DFT results

- Na2LiNiH6 (Fm-3m), at 9 GPa: v2-sregTM mean density of states in a window of roughly ±0.2 eV centred on E_F 0.262 states/eV per atom
- FeRu5Si4 (P4/mmm): DFT (r2SCAN) (remark: not the ground state; doubtful) mean density of states in a window of roughly ±0.2 eV centred on E_F 0.214 states/eV per atom
- Ni2Al3 (I4/mmm), +2.4% uniaxial strain along [100], other dimensions held: AM05 mean density of states in a window of roughly ±0.2 eV centred on E_F 0.273 states/eV per atom
- monoclinic PdSe2: optB88-vdW mean density of states in a window of roughly ±0.2 eV centred on E_F 0.153 states/eV per atom
- ordered W0.5Mo0.5 (Fd-3m): DFT-PBEsol mean density of states in a window of roughly ±0.2 eV centred on E_F 0.551 states/eV per atom, G_VRH 142.3 GPa, Hill Young's modulus E_H 369.0 GPa, C11 524.8 GPa, C12 191.1 GPa, C44 127.9 GPa
- bcc Fe: DFT (r2SCAN) mean density of states in a window of roughly ±0.2 eV centred on E_F 0.755 states/eV per atom, mean Fermi speed 4.450 10⁵ m/s, spin polarisation in the vicinity of the Fermi level -67.05 %, max. atomic spin moment m_s 2.701 μ_B; vs expt.: ordered moment = 2.2 μB (for Fe, neutron scattering)
- Mn2Au3Al (P4mm): mBEEF mean density of states in a window of roughly ±0.2 eV centred on E_F 0.274 states/eV per atom, spin polarisation in the vicinity of the Fermi level -8.99 %, max. atomic spin moment m_s 4.184 μ_B
- In2Se (C2/m), at 4 GPa: DFT (r2SCAN) mean density of states in a window of roughly ±0.2 eV centred on E_F 0.169 states/eV per atom, enthalpy difference with respect to the Pnnm structure -77.22 meV atom⁻¹
- Hf2Co2Zn (Immm): DFT-PBEsol mean density of states in a window of roughly ±0.2 eV centred on E_F 0.865 states/eV per atom
- ordered NbGa0.5Al1.5 (R-3m): DFT-PBEsol (remark: doubtful) mean density of states in a window of roughly ±0.2 eV centred on E_F 0.598 states/eV per atom
- TiNbN2 (P4/mmm), +1.6% biaxial strain in the (001) plane: DFT-PBEsol mean density of states in a window of roughly ±0.2 eV centred on E_F 0.468 states/eV per atom, mean Fermi speed 7.842 10⁵ m/s, ⟨σ_∥⟩ (tension positive) 11.24 GPa
- Ni3RhPt2 (P3m1): rMS-RPBEl mean density of states in a window of roughly ±0.2 eV centred on E_F 1.242 states/eV per atom, spin polarisation in the vicinity of the Fermi level -33.83 %, max. atomic spin moment m_s 0.899 μ_B
- Co5Pd4Ni (P3m1), -2% uniaxial strain along [1-100]: DFT (r2SCAN) mean density of states in a window of roughly ±0.2 eV centred on E_F 0.839 states/eV per atom, spin polarisation in the vicinity of the Fermi level -67.76 %, max. atomic spin moment m_s 2.110 μ_B
- HfAg4Zn (F-43m): hybrid DFT (HSE06) mean density of states in a window of roughly ±0.2 eV centred on E_F 0.201 states/eV per atom
- CuAl2-type FeGe2, +2% uniaxial strain along [100]: DFT-PBEsol (remark: doubtful: the average over energy may be far from the value at the Fermi level itself, and can even change the other way) mean density of states in a window of roughly ±0.2 eV centred on E_F 0.480 states/eV per atom
- Sc3CoAu2 (P4/mmm): TPSS mean density of states in a window of roughly ±0.2 eV centred on E_F 0.644 states/eV per atom, spin polarisation in the vicinity of the Fermi level 12.89 %, max. atomic spin moment m_s 1.036 μ_B